First-principles data

MnRuNiAl [No. 216] / DFT-PBEsol / elastic stiffness coefficient c$_{12}$: 164.0 GPa / elastic stiffness coefficient c$_{44}$: 134.5 GPa / maximum atom-resolved spin moment: 3.108 μ_B / ν (Hill average): 0.293 / longitudinal wave velocity of the polycrystalline aggregate: 6.446 km/s / isotropic aggregate V$_S$: 3.486 km/s
VAu$_3$ [No. 139] / DFT-PBEsol (remark: not the ground state) / elastic stiffness coefficient c$_{12}$: 142.2 GPa / elastic stiffness coefficient c$_{13}$: 150.3 GPa / elastic stiffness coefficient c$_{33}$: 197.7 GPa / elastic stiffness coefficient c$_{44}$: 74.08 GPa / maximum atom-resolved spin moment: 2.007 μ_B / Drude ħω_p (rms average over x, y and z): 3.736 eV
V2MoFe [F-43m] / DFT-PBEsol / elastic stiffness coefficient c$_{12}$: 143.2 GPa / elastic stiffness coefficient c$_{44}$: 75.81 GPa / maximum atom-resolved spin moment: 0.276 μ_B / ν (Hill average): 0.319 / longitudinal wave velocity of the polycrystalline aggregate: 6.636 km/s / isotropic aggregate V$_S$: 3.419 km/s
Ni$_3$Ag [No. 221] / rVV10 / elastic stiffness coefficient c$_{12}$: 132.1 GPa / elastic stiffness coefficient c$_{44}$: 92.39 GPa / maximum atom-resolved spin moment: 0.532 μ_B / ν (Hill average): 0.319 / longitudinal wave velocity of the polycrystalline aggregate: 5.154 km/s / isotropic aggregate V$_S$: 2.660 km/s
VFe$_2$Cu [No. 119] / DFT-PBEsol (remark: doubtful) / elastic stiffness coefficient c$_{12}$: 196.0 GPa / elastic stiffness coefficient c$_{13}$: 174.5 GPa / elastic stiffness coefficient c$_{33}$: 242.3 GPa / elastic stiffness coefficient c$_{44}$: 134.1 GPa / maximum atom-resolved spin moment: 1.873 μ_B / ν (Hill average): 0.335
CoZn [Pm-3m] / DFT (LDA) / elastic stiffness coefficient c$_{12}$: 182.8 GPa / elastic stiffness coefficient c$_{44}$: 151.7 GPa / ν (Hill average): 0.333
RhAg$_2$ [No. 139] / DFT-PBEsol / elastic stiffness coefficient c$_{12}$: 109.5 GPa / elastic stiffness coefficient c$_{13}$: 131.7 GPa / elastic stiffness coefficient c$_{33}$: 196.8 GPa / elastic stiffness coefficient c$_{44}$: 68.89 GPa / maximum atom-resolved spin moment: 0.292 μ_B / Drude ħω_p (rms average over x, y and z): 5.838 eV
MoCuAl$_2$ [No. 123] / DFT-PBEsol / elastic stiffness coefficient c$_{12}$: 135.4 GPa / elastic stiffness coefficient c$_{13}$: 130.0 GPa / elastic stiffness coefficient c$_{33}$: 231.4 GPa / elastic stiffness coefficient c$_{44}$: 113.6 GPa / maximum atom-resolved spin moment: 0.206 μ_B / Drude ħω_p (rms average over x, y and z): 4.807 eV
WCoIrRh [No. 119] / DFT-PBEsol / elastic stiffness coefficient c$_{12}$: 246.0 GPa / elastic stiffness coefficient c$_{13}$: 235.6 GPa / elastic stiffness coefficient c$_{33}$: 505.1 GPa / elastic stiffness coefficient c$_{44}$: 200.5 GPa / maximum atom-resolved spin moment: 1.269 μ_B / ν (Hill average): 0.276
Mn2PtPd [P4/mmm] / DFT-PBEsol (remark: not the ground state) / elastic stiffness coefficient c$_{12}$: 95.20 GPa / elastic stiffness coefficient c$_{13}$: 158.3 GPa / elastic stiffness coefficient c$_{33}$: 214.9 GPa / elastic stiffness coefficient c$_{44}$: 105.4 GPa / maximum atom-resolved spin moment: 3.871 μ_B / ν (Hill average): 0.328 [measured: ordered moment = 4.093 μB (L1_0 (CuAu-I type), Pt/Pd disordered, for Mn, 296 K, neutron powder diffraction)]
TiCoNiAl [F-43m] / DFT-PBEsol / elastic stiffness coefficient c$_{12}$: 166.6 GPa / elastic stiffness coefficient c$_{44}$: 112.9 GPa / maximum atom-resolved spin moment: 0.122 μ_B / ν (Hill average): 0.334 / longitudinal wave velocity of the polycrystalline aggregate: 6.575 km/s / isotropic aggregate V$_S$: 3.280 km/s
Hf$_2$VRu [No. 123] / DFT-PBEsol (remark: not the ground state) / elastic stiffness coefficient c$_{12}$: 112.8 GPa / elastic stiffness coefficient c$_{13}$: 119.0 GPa / elastic stiffness coefficient c$_{33}$: 253.4 GPa / elastic stiffness coefficient c$_{44}$: 79.52 GPa / maximum atom-resolved spin moment: 0.454 μ_B / Drude ħω_p (rms average over x, y and z): 5.585 eV